Simulation summary

| Formula | Symmetry | System | expt. | Theory | Result |
|---|---|---|---|---|---|
| monoclinic tungsten nickel phosphide (W2NiP3) | #12 | - | - | PBE | net moment 0.00 μB/atom |
| CdZnSSe | Pmm2 | +2% biaxial strain in the (010) plane | Cd0.5Zn0.5S0.5Se0.5 (wurtzite, P63mc): band gap 2.45 eV (film, 300 K, optical transmission) | PBE | computed band gap 0.85 eV |